Task: estimate the r²SCAN+rVV10 result for Ca2H2Te (space group I4/mmm).
Answer: calculated direct gap Eg^dir 2.10 eV

Task: estimate the HSE06 result for KNaB2O4 (space group R3).
Answer: calculated direct gap Eg^dir 6.01 eV

Task: estimate the HSE06 result for LiRaCl3 (lithium radium chloride) (space group P4/mbm).
Answer: calculated direct gap Eg^dir 6.04 eV and D_calc 4.58 g/cm³

Q: What does r²SCAN+rVV10 give for MoO3·H2O (space group Cmc2_1)?
A: The calculated direct gap Eg^dir is 3.07 eV.

Q: What does HSE06 give for HgCrF8 (space group P-1)?
A: The calculated direct gap Eg^dir is 0.75 eV.

Q: What does HSE06 give for MgAs2O6 (space group P-31m)?
A: The calculated direct gap Eg^dir is 5.42 eV.

Task: estimate the HSE06 result for ScNiP (space group F-43m).
Answer: calculated direct gap Eg^dir 1.71 eV

Q: What does HSE06 give for K2O (potassium oxide) (space group Pnma)?
A: The calculated direct gap Eg^dir is 3.83 eV.

Task: estimate the HSE06 result for Ba3(BO3)P (space group P6_3/mmc).
Answer: calculated direct gap Eg^dir 2.52 eV

Q: What does HSE06 give for PrYO3 (praseodymium yttrium oxide) (space group Pnma) (remark: 4f levels left out)?
A: The calculated direct gap Eg^dir is 6.26 eV.

Task: estimate the HSE06 result for Tl3Bi3Te2Se4 (space group P-3m1).
Answer: calculated direct gap Eg^dir 0.50 eV

Q: What does HSE06 give for AcHO (space group F-43m)?
A: The calculated direct gap Eg^dir is 5.05 eV.

Measurements on CaZn2As2 (P-3m1) find a density of 5.06 g/cm³ (CaAl2Si2 type, X-ray density, X-ray diffraction).
Q: What does HSE06 give for CaZn2As2 (space group P-3m1)?
A: The calculated direct gap Eg^dir is 1.23 eV and the D_calc is 5.04 g/cm³.

Task: estimate the HSE06 result for AuScS2 (space group P63/mmc).
Answer: calculated direct gap Eg^dir 2.15 eV

Task: estimate the HSE06 result for K2SrNb2O7 (potassium strontium niobium oxide) (space group I4/mmm).
Answer: calculated direct gap Eg^dir 3.50 eV, D_calc 4.47 g/cm³ and decomposition energy (negative if stable) -31 meV per atom

Q: What does r2SCAN give for KIrSe2 (space group R-3m)?
A: The calculated direct gap Eg^dir is 1.40 eV.

Task: estimate the r²SCAN+rVV10 result for CsRbF2 (cesium rubidium fluoride) (space group Fm-3m).
Answer: calculated direct gap Eg^dir 7.34 eV

Q: What does r2SCAN give for Na4LiMg2AlF12 (space group P2_1)?
A: The calculated direct gap Eg^dir is 8.05 eV.

Q: What does HSE06 give for Pb3Ti3O6(BO3)2 (space group P31m)?
A: The calculated direct gap Eg^dir is 4.05 eV and the bandgap calculated with spin–orbit coupling (SOC) is 3.60 eV.

Q: What does r²SCAN+rVV10 give for CaGaSiH (space group P3m1)?
A: The calculated direct gap Eg^dir is 1.52 eV.

Experimentally, SmTaO4 (C2/c) has an optical gap of 3.68 eV (diffuse reflectance).
Q: What does HSE06 give for M′-type SmTaO4 (remark: 4f levels left out)?
A: The calculated direct gap Eg^dir is 6.02 eV and the bandgap calculated with spin–orbit coupling (SOC) is 5.57 eV.

Task: estimate the HSE06 result for ZnBe4SeS4 (space group Imm2).
Answer: calculated direct gap Eg^dir 2.94 eV, D_calc 3.24 g/cm³ and decomposition energy (negative if stable) 59 meV per atom

Task: estimate the HSE06 result for SiSe2 (space group I-42d).
Answer: calculated direct gap Eg^dir 3.51 eV

Task: estimate the HSE06 result for KNaSe3 (potassium sodium selenide) (space group Cmc2_1).
Answer: calculated direct gap Eg^dir 1.78 eV

Task: estimate the HSE06 result for RbAgHgS2 (rubidium silver mercury sulfide) (space group Cmme).
Answer: calculated direct gap Eg^dir 2.56 eV

Task: estimate the HSE06 result for CeNF (space group R-3m).
Answer: calculated direct gap Eg^dir 2.19 eV

Task: estimate the HSE06 result for RbAs4O6Br (space group F-43m).
Answer: calculated direct gap Eg^dir 2.75 eV

Measurements on MoO3 (orthorhombic alpha-MoO3, Pnma) find a smallest direct gap of 3.2 eV (nanostructure, diffuse reflectance spectroscopy).
Q: What does HSE06 give for MoO3 (molybdenum oxide) (space group P2_1/c)?
A: The calculated direct gap Eg^dir is 3.15 eV.

Task: estimate the HSE06 result for YInP2Se6 (space group P2_1).
Answer: calculated direct gap Eg^dir 1.84 eV

Task: estimate the HSE06+D3 result for (Br2)(ICl)2 (space group P-1).
Answer: calculated direct gap Eg^dir 2.44 eV and D_calc 3.90 g/cm³

Experimentally, NaTaO3 (Pnma) has a band gap of 4.0 eV (orthorhombic perovskite).
Task: estimate the HSE06 result for orthorhombic perovskite NaTaO3 (space group Pnma).
Answer: calculated direct gap Eg^dir 4.21 eV

Q: What does HSE06 give for Rb2SrCl4 (rubidium strontium chloride) (space group I4/mmm)?
A: The calculated direct gap Eg^dir is 6.03 eV.